Crystal	Space group	System	observed	Functional	Remark	Result
AlGeTe3	Cmc2_1	sheet, 1L	-	DFT (LDA)	-	calculated band-gap energy 0.0 eV
Nb5Te4	I4/m	-	-	DFT-PBEsol	-	DOS within ~0.4 eV of EF 0.609 states/eV per atom
H2Cd2SO6	C2/c	Ga substituting for Cd, 1 in 8	-	DFT-r2SCAN	-	a 11.53 Å; lattice parameter b 7.682 Å; unit-cell parameter c 6.495 Å; average distance from the dopant site to its 8 nearest neighbors 2.156 Å; lattice volume change on a per-atom basis -1.042 %
RuYZn2	I4/mmm	neutral antisite yttrium on the zinc sublattice (YZn), 32-atom supercell, referenced to the pure elements	-	optPBE-vdW	doubtful: it includes the strain energy of another functional's geometry	energy of formation 1.5 eV
Ir6Sc5Sn	C2/m	neutral antisite iridium on the scandium sublattice (IrSc) (site 2 of 3), 24-atom supercell, referenced to the pure elements	-	optB88-vdW	doubtful: it includes the strain energy of another functional's geometry	energy of formation 3.3 eV
O8Pd3Zn2	C2/m	(100) slab, thickness t = 9.4 Å	-	r²SCAN+rVV10	-	γ_surf 0.6 J/m²
C3Ge11InSn3	P1	mid pair	-	DFT-HSE06	doubtful: it includes the strain energy of another functional's geometry	pair interaction energy E_int (negative values indicate attraction) -1.005 eV
CdCu2GeTe4	I-42m	nickel at the copper position (NiCu), 1 of 8 replaced	-	DFT-r2SCAN	doubtful	net spin magnetic moment per cell 0.407 μ_B; largest local magnetic moment (spin contribution) 0.369 μ_B
GeIr3	I4/mcm	-	-	DFT-r2SCAN	-	DOS within ~0.4 eV of EF 0.572 states/eV per atom
HfMoO9W	P4mm	-	-	DFT-PBEsol	-	mean atomic volume 15 Å3/atom
FrO4Rb	C2/m	(010) slab, thickness t = 6.4 Å	-	DFT-PBEsol	-	WF 3.7 eV
B3C5Ce2U2	Pmm2	-	-	SCAN	doubtful: it includes the strain energy of another functional's geometry	mixing energy relative to U4B3C5 and Ce4B3C5 in the Pmm2 structure 10.08 meV atom⁻¹
BaCuFSe	P4/nmm	(100) slab, thickness t = 6.2 Å	BaCuFSe (P4/nmm): ionisation energy = 5.17 eV (film, XPS/UPS)	DFT-PBEsol	-	IP 3.1 eV
NiPdPt6	P4/mmm	-	-	DFT-PBEsol	-	DOS within ~0.4 eV of EF 1.463 states/eV per atom; spin polarization ratio near the Fermi energy -17.17 %; largest local magnetic moment (spin contribution) 0.744 μ_B
BCCuY	P4/nmm	(100) slab, thickness t = 3.5 Å	-	DFT-HSE06	-	calculated band-gap energy 0.0 eV
Co4NiAl5	P4/mmm	-	-	DFT-r2SCAN	-	DOS within ~0.2 eV of EF 0.499 states/eV per atom
Al3Ga3N5P	Pm	neutral nitrogen vacancy (VN) (site 4 of 5), 24-atom supercell, referenced to the pure elements	-	optB86b-vdW	doubtful: it includes the strain energy of another functional's geometry	energy of formation 3.2 eV
AuCsPRb	P2_1/m	neutral phosphorus vacancy (VP), 32-atom supercell, referenced to the pure elements	-	r²SCAN+D4	doubtful: it includes the strain energy of another functional's geometry	energy of formation 3.0 eV
K2LiNaTe2	P-4m2	-	-	r²SCANh	-	calculated max. energy gap near EF 3.302 eV; calculated energy of the lowest unoccupied state relative to the highest occupied state 3.302 eV
Al3AuNi4	P4/mmm	neutral nickel vacancy (VNi), 32-atom supercell	-	DFT-HSE06	-	DOS within ~0.4 eV of EF 0.350 states/eV per atom
F3InMn	Ama2	-	-	DFT-HSE06	not the ground state	heat of formation -2.3 eV per atom
Ni3Rh2	R-3m	(10-11) slab, thickness t = 6.7 Å	-	SevenNet-l3i5 (machine-learned potential)	-	γ_surf 2.3 J/m²
ClNZr	-	carbon at the nitrogen position (CN) in a sheet, 1 of 8 replaced	-	HSEsol	doubtful	WF 7.1 eV
zircon O4ScV	-	(110) slab, thickness t = 4.8 Å	-	BLYP	doubtful: it includes the strain energy of another functional's geometry	γ_surf 0.5 J/m²
BaGa4O8Sr	Imm2	neutral gallium vacancy (VGa), 28-atom supercell, referenced to the pure elements	-	DFT-HSE06	doubtful: it includes the strain energy of another functional's geometry	energy of formation 10.1 eV
Ge4Ir3La2Rh	P-4m2	neutral antisite rhodium on the germanium sublattice (RhGe) (site 1 of 3), 30-atom supercell	-	optB88-vdW	-	DOS within ~0.4 eV of EF 0.578 states/eV per atom
Sr4CaCdPNBi2	P4mm	-	-	DFT-PBEsol	-	compression modulus 42 GPa
Na2TlPS4	I-42m	-	-	DFT-HSE06	-	calculated max. energy gap near EF 3.700 eV; calculated energy of the lowest unoccupied state relative to the highest occupied state 3.700 eV
AgCeGe	P6_3mc	(11-20) slab, thickness t = 9.0 Å	-	mBEEF	doubtful	net magnetization 0.3 Bohr magnetons per atom
AgAl5Ga	P4/mmm	neutral aluminum self-interstitial (Al_i), 28-atom supercell, referenced to the pure elements	-	SevenNet-l3i5 (machine-learned potential)	-	energy of formation 0.4 eV
Rb2SnSrTe4	I-42m	(001) slab, thickness t = 11.9 Å	-	HSE12s	-	calculated Eg^dir 1.689 eV
Au2Cu3Zn3	Pmmm	neutral gold vacancy (VAu), 32-atom supercell	-	N12	-	DOS within ~0.4 eV of EF 0.282 states/eV per atom